Simulation summary

Formula, Space group, Case, Method, Remark, Result, lab value
thenardite (Na2SO4), Fddd, "(001) surface, 6.2 Å film", GGA-PBEsol, -, calculated E_gap 4.77 eV, -
ordered Sc0.25Ga0.5Al0.25N, "P2/m, #10", -, GGA-PBEsol, -, Voigt–Reuss–Hill shear modulus 134.6 GPa; isotropic Young's modulus in the Voigt–Reuss–Hill (VRH) scheme 337.9 GPa; maximum phonon frequency at Γ (simulation cell) 700.0 cm-1; polycrystalline Poisson's ratio ν (Hill average) 0.255; polycrystalline P-wave velocity 8.428 km/s; shear sound speed (polycrystalline) 4.832 km/s, -
Be3Cu, C2/m, "neutral Cu vacancy, 24-atom cell", PBE+D3(BJ), -, density of states within about 0.4 eV of the Fermi energy 0.160 states/eV per atom, -
delta′-dititanium nitride, "I41/amd, #141", "(001) surface, 6.6 Å film", optB86b-vdW, -, density of states within about 0.2 eV of the Fermi energy 0.688 states/eV per atom, -
Cu3Al4, "C2/m, #12", "(100) surface, 13.1 Å film", GGA-PBE, -, density of states within about 0.2 eV of the Fermi energy 0.346 states/eV per atom, -
MoNbO4, "P-421m, #113", -, CHGNet 0.3.0 (machine-learned potential), doubtful: it relaxed to a cell whose proportions differ from the given one's by over 8%, elastic stiffness c44 39.08 GPa; maximum phonon frequency at Γ (simulation cell) 688.5 cm-1; polycrystalline Poisson's ratio ν (Hill average) 0.385, -
GaS, R-3m, "sheet, 3 layers", PBE+D3(BJ), -, electron effective mass 0.20 m_0, -
Pd3Ni, "C2/c, #15", "(001) surface, 4.4 Å film", r2SCAN meta-GGA, -, net spin moment 0.49 Bohr magnetons per atom, -
Li2MgSi, "P-43m, #215", "neutral Si_Mg (next to 8 Li, 2 Mg and 4 Si), 32-atom cell, from the pure elements", GGA-PBEsol, -, defect formation enthalpy ΔH_f 1.34 eV, -
Y3Sc2InN6, "P2/m, #10", "neutral V_Y (site 1 of 2), 24-atom cell, from the pure elements", DFT-LDA, doubtful: it includes the strain energy of another functional's geometry, defect formation enthalpy ΔH_f 9.71 eV, -
Ge2C3, "R3m, #160", "atomically thin sheet, 2 layers", rev-vdW-DF2, doubtful, work function Φ 4.56 eV, -
Ti2ZrN3, "I4/mmm, #139", "Sn_Ti, 1 in 10", PET-OMAD-S (machine-learned potential), -, substitution energy E_sub 6.05 eV, -
EuO, Fm-3m, "(110) surface, 8.8 Å film", GGA-PBEsol, -, maximum local spin moment 6.591 μB, -
rock salt lithium bromide, -, -, GGA-PBEsol, -, unit cell dimension a 5.411 Å; ρ 3.641 g/cm³; mean nearest-neighbour distance 2.706 Å; average bond length from Br to its 6 closest atoms 2.706 Å, "a = 5.489 Å (X-ray diffraction), density 3.46 g/cm³ (theoretical density)"
KSbO2, "C2/c, #15", "(001) surface, 9.2 Å film", GGA-PBEsol, -, surface formation energy 0.34 J/m^2, -
marcasite-type RuAs2, Pnnm, "neutral As-on-Ru antisite, 24-atom cell, Ru-rich", GGA-PBE, doubtful: it includes the strain energy of another functional's geometry, defect formation enthalpy ΔH_f 4.51 eV, -
Cd2ZnTe3, "I-4m2, #119", "Mn_Zn, 1 in 5", GGA-PBE, -, maximum local spin moment 4.733 μB, -
zinc blende tantalum carbide, -, "(110) surface, 6.8 Å film", r²SCAN+SOC, -, electron affinity χ 4.09 eV, -
HfTa2NbC4, "C2/m, #12", -, GGA-PBEsol, -, calculated E_gap 0.00 eV, -
TiSi, Cmmm, -, GGA-PBEsol, -, density of states within about 0.2 eV of the Fermi energy 0.540 states/eV per atom; average Fermi velocity 4.407 10⁵ m/s, -
ScCoSi, "Pnma, #62", "(010) surface, 5.9 Å film", r2SCAN meta-GGA, doubtful: it includes the strain energy of another functional's geometry, surface formation energy 2.23 J/m^2, -
Ga2TeSSe, "Cc, #9", -, B3LYP, doubtful: it includes the strain energy of another functional's geometry, formation energy referenced to the Cc phases of Ga2S2Se and Ga2Te2Se 30.06 meV/atom, -
ordered PbS0.5Se0.5, "P4/mmm, #123", "(110) surface, 6.0 Å film", HSEsol, -, calculated lowest direct bandgap 1.809 eV, "bulk PbS0.5Se0.5 (alloy, Fm-3m): band gap 0.33 eV (300 K)"
C15 ScAl2, -, "Mg_Sc, 1 in 8", r2SCAN meta-GGA, -, density of states within about 0.4 eV of the Fermi energy 0.465 states/eV per atom, -